| crystal | symmetry | case | theory | result | measured |
|---|---|---|---|---|---|
| hcp Li | - | +1.5% strain applied along the [0001] axis | PBEsol | average volume per atom 20 A^3/atom | unstrained Li (P63/mmc): volume = 21.34 Å³/atom (78 K, diffraction) |
| ZnO | F-43m | +1.2% biaxial strain in the (001) plane | PBE+D3 | strain energy 0.786 meV per atom; mean biaxial stress (tension positive) 0.883 GPa | - |
| alpha-Sn | Fd-3m | -2% uniaxial strain along [111] | PBEsol | average volume per atom 35 A^3/atom | unstrained Sn (Fd-3m): volume = 34.19 Å³/atom (diffraction) |
| CuAl4 | I4/mmm, tetragonal | - | PET-OMAD-S (machine-learned potential) | ΔEf -0.1 eV per atom | - |